Calculated properties

| formula | symmetry | case | theory | remark | result | lab value |
|---|---|---|---|---|---|---|
| CuSbS | C2/m | at 3 GPa | GGA-PBEsol | without LO-TO splitting | highest zone-center phonon 268 cm-1 | - |
| Al4N3As | P3m1, trigonal | P = 3 GPa | HSE | - | volume 12.8 Å³/atom | - |
| ordered Sb2Se2Te0.5S0.5 | P2/m, monoclinic | under biaxial strain of -1.5% in the (001) plane | MACE-MPA-0+D3(BJ) (machine-learned potential) | - | volume 26.3 Å³/atom | - |
| Mg5ZnO6 | P-6m2, hexagonal | P = 2 GPa | HSE | - | calculated band gap 4.46 eV | - |
| Co3Ga2Al | P4/mmm, tetragonal | - | BEEF-vdW | - | density of states within about 0.2 eV of the Fermi level 0.670 states/eV per atom | - |
| AgHBrI | Pm, monoclinic | - | MS0 | - | volume 31.4 Å³/atom | - |
| CrRh2Sn | I4/mmm, tetragonal | +2% [110] uniaxial strain | optB86b-vdW | - | calculated band gap 0.00 eV | - |
| SnPb2O4 | P1, triclinic | under biaxial strain of +3% in the (001) plane | HSE | - | calculated band gap 2.69 eV | - |
| TaRhNiAu | I-4m2, tetragonal | - | WC | - | density of states within about 0.2 eV of the Fermi level 0.403 states/eV per atom; mean Fermi velocity 4.886 10⁵ m/s | - |
| InAsO4 | Cmmm | - | SevenNet-0 (machine-learned potential) | - | shear modulus (Hill average) 73.32 GPa; Young's modulus (Hill average) 193.1 GPa; Poisson's ratio (Hill average) 0.317; longitudinal speed of sound in a polycrystal 6.715 km/s; transverse speed of sound in a polycrystal 3.479 km/s; elastic Debye temperature 512.3 K | - |
| wurtzite MgSe | P63mc | -4.5% biaxial strain in the (10-10) plane, other dimensions held | r²SCAN | without LO-TO splitting | highest zone-center phonon 327 cm-1 | - |
| BaSr2Al4O9 | R-3m, rhombohedral | - | vdW-DF-cx | doubtful: it includes the strain energy of another functional's geometry | formation energy -3.12 eV/atom | - |
| Pt2Ga2Al | P-3m1 | - | LDA | - | volume 15.8 Å³/atom | - |
| ScAgOSe | P4/nmm, tetragonal | - | HSE | - | calculated smallest direct gap 1.998 eV | - |
| MgPbS2 | P63mc | - | r²SCAN+rVV10 | - | formation energy -1.11 eV/atom | - |
| HgAl4As4S | R3m | - | MACE-MPA-0 (machine-learned potential) | - | formation energy -0.44 eV/atom | - |
| NbRh2 | Fd-3m, cubic | - | MACE-MPA-0 (machine-learned potential) | - | bulk modulus 209 GPa | - |
| Cs2LiAuF6 | I4/mmm, tetragonal | under +6.75% shear between [110] and [001] | DD-r²SCANH | - | calculated band gap 6.16 eV | - |
| PtPdS4 | P2_1/c, monoclinic | - | PBEsol+DMFT | - | largest lasting moment of a d shell in the paramagnet 0.018 μB; largest instantaneous moment of a d shell 0.823 μB | - |
| ordered Sr2.5Ca0.5MgAg2 | I4/mmm, tetragonal | - | GGA-PBEsol | - | formation energy -0.17 eV/atom | - |
| Ti2Se | P6_3/mmc, hexagonal | lattice fixed to that of Zr2Se | GGA-PBEsol | - | lowest optical phonon at the zone centre (negative if imaginary) 74.52 cm⁻¹ | - |
| TaNb2W3 | Amm2, orthorhombic | - | r²SCAN+SOC | - | formation energy -0.06 eV/atom | - |
| Mg2SCl2 | P-3m1, trigonal | - | PET-OMAD-S+D3(BJ) (machine-learned potential) | - | bulk modulus 38 GPa | - |
| ordered Ba0.5Ca0.5AuBi | P-3m1, trigonal | - | r²SCAN | - | formation energy -0.84 eV/atom | - |
| YZrC2 | P4/mmm | on the lattice of YZrN2 | OFR2 | - | calculated band gap 0.00 eV | - |
| ordered Na0.5Li0.5BeAs | P-3m1, trigonal | - | HSE12 | - | calculated band gap 2.28 eV | - |
| SrRu2O6 | P-31m, trigonal | under biaxial strain of +1.6% in the (10-10) plane | GGA-PBEsol | without LO-TO splitting | highest zone-center phonon 645 cm-1 | unstrained SrRu2O6 (layered hexagonal, Ru honeycomb, P-31m): highest zone-centre phonon 632.5 cm⁻¹ (powder, 300 K, polarized Raman) |
| ordered Mg0.75Hg0.25S0.75Se0.25 | Cm, monoclinic | - | HSE | - | calculated smallest direct gap 2.515 eV; hole mass (harmonic mean over directions) 0.767 m_e | - |
| Ni2CoIn3 | Cmmm, orthorhombic | - | r²SCAN | - | density of states within about 0.2 eV of the Fermi level 0.562 states/eV per atom; Drude plasma energy (mean over directions) 4.556 eV; resistivity times mean free path, ρλ (mean over directions) 13.02 10⁻¹⁶ Ω m² | - |
| Ba2MgO2I2 | I4/mmm | - | r²SCAN | - | hole mass (harmonic mean over directions) 0.835 m_e | - |
| AuAgIn4 | P2/m | on the lattice of AuAgSn4 | LDA (VWN) | - | density of states within about 0.2 eV of the Fermi level 0.379 states/eV per atom | - |
| CdGeAsP | I212121 | - | SOGGA | - | highest zone-centre vibration of the computed cell 358.5 cm⁻¹ | - |